{"compound": "AuCu3-type ScGa₃", "system": "-1.5% biaxial strain parallel to (111)", "method": "DFT-r2SCAN", "lowest optical phonon at the zone centre (negative if imaginary) [cm⁻¹]": 126.4}
{"compound": "SrGaGeH", "space_group": "P3m1", "method": "DFT-PBEsol", "bulk modulus [GPa]": 53}
{"compound": "LaNi₂P₂", "space_group": "I4/mmm", "method": "LAK", "remark": "doubtful: it includes the strain energy of another functional's geometry", "energy of formation [eV per atom]": -0.9}
{"compound": "Ti₂WRu₃", "space_group": "P4/mmm", "method": "DFT-PBEsol", "lowest optical phonon at the zone centre (negative if imaginary) [cm⁻¹]": 102.6}
{"compound": "metacinnabar (mercury sulfide)", "method": "PET-OMAD-S (machine-learned potential)", "volume [Å³ per atom]": 25, "expt.": "volume = 25.05 Å³/atom (diffraction)"}
{"compound": "CaRh₂P₂", "space_group": "I4/mmm", "system": "using the BaRh₂P₂ cell parameters", "method": "DFT-PBEsol", "resistivity times mean free path, ρλ (along c) [10⁻¹⁶ Ω m²]": 14.72}
{"compound": "ordered W₀.₈₇₅Mo₀.₁₂₅", "space_group": "P4̄m2", "method": "DFT-PBEsol", "energy of formation [eV per atom]": 0.1}
{"compound": "Ca₂ZnN₂", "space_group": "I4/mmm", "method": "TPSS", "mean electron mass [electron masses]": 1.19}
{"compound": "2H-SiC", "space_group": "P63mc", "system": "at 6 GPa", "method": "Vashishta (force field)", "lowest optical phonon at the zone centre (negative if imaginary) [cm⁻¹]": 262.2}
{"compound": "TiTaW₂", "space_group": "P4/mmm", "method": "DFT-PBEsol", "elastic constant C13 [GPa]": 192.2, "elastic constant C33 [GPa]": 318.9, "elastic constant C44 [GPa]": 65.37, "Drude plasma energy (mean over directions) [eV]": 8.035, "Drude plasma energy (in the basal plane) [eV]": 7.940, "Drude plasma energy (along c) [eV]": 8.220}
{"compound": "fluorite cadmium fluoride", "space_group": "Fm3̄m", "system": "3 GPa", "method": "DFT-PBEsol", "remark": "without LO-TO splitting", "top optical phonon [cm⁻¹]": 318, "expt.": "CdF2 (Fm-3m) at ambient pressure: highest zone-centre phonon = 315 cm⁻¹ (300 K, Raman scattering)"}
{"compound": "TiSiC₂", "space_group": "P3m1", "system": "ε_[0001] = +1%, uniaxial", "method": "DFT (LDA)", "volume [Å³ per atom]": 11}
{"compound": "rock salt lithium iodide", "method": "DFT-PBE", "volume [Å³ per atom]": 27, "expt.": "volume = 27.00 Å³/atom (diffraction)"}
{"compound": "B₂AsBi", "space_group": "P4̄m2", "method": "DFT-PBEsol", "density [g/cm³]": 7.620, "mean distance to the nearest neighbour [Å]": 2.169, "lattice constant a [Å]": 3.596, "lattice constant c [Å]": 5.147, "mean distance from the Bi site to its 4 nearest neighbours [Å]": 2.306}
{"compound": "RuAl (ruthenium aluminide)", "space_group": "Pm3̄m", "system": "using the NiAl cell parameters", "method": "RPBE", "bulk modulus [GPa]": 304, "expt.": "unstrained RuAl (Pm-3m): bulk modulus = 208 GPa"}
{"compound": "ScNi", "space_group": "Pm-3m", "method": "LDA (VWN)", "density of states within about 0.2 eV of the Fermi level [states/eV per atom]": 0.645, "mean Fermi velocity [10⁵ m/s]": 6.142}
{"compound": "InBNAs", "space_group": "R3m", "method": "DFT-PBEsol", "lowest optical phonon at the zone centre (negative if imaginary) [cm⁻¹]": 52.20}
{"compound": "GaAl₂P₂As", "space_group": "P3m1", "system": "+3% equibiaxial strain in (0001), other strain components zero", "method": "PBEsol+D3(BJ)", "hole mass (harmonic mean over directions) [m_e]": 0.255, "energy relative to the unstrained cell [meV/atom]": 23.14, "mean in-plane stress, positive in tension [GPa]": 5.566}
{"compound": "Nb₂IrCu", "space_group": "Pmm2", "method": "r2SCAN+D3(BJ)-ATM", "energy of formation [eV per atom]": -0.2}
{"compound": "Ir (iridium)", "system": "5 GPa", "method": "DFT-r2SCAN", "volume [Å³ per atom]": 14, "expt.": "Ir (Fm-3m) at ambient pressure: volume = 14.15 Å³/atom (diffraction)"}
{"compound": "Pb₂SnS₂Se", "space_group": "P3̄m1", "method": "PET-OMAD-S (machine-learned potential)", "elastic constant C44 [GPa]": 46.02, "Poisson's ratio (Hill average)": 0.297, "longitudinal speed of sound in a polycrystal [km/s]": 3.461, "transverse speed of sound in a polycrystal [km/s]": 1.859, "elastic Debye temperature [K]": 209.0}
{"compound": "Nb₃V", "space_group": "Fm3̄m", "method": "DFT-PBE", "remark": "doubtful: it includes the strain energy of another functional's geometry", "energy of mixing from V and Nb in the Im-3m structure [meV/atom]": 51.26}
{"compound": "TaWGe₄", "space_group": "P4/mmm", "method": "DFT-r2SCAN", "energy of formation [eV per atom]": 0.0}
{"compound": "TiCuAl₂", "space_group": "P4/mmm", "method": "DFT-r2SCAN", "remark": "without LO-TO splitting", "top optical phonon [cm⁻¹]": 388}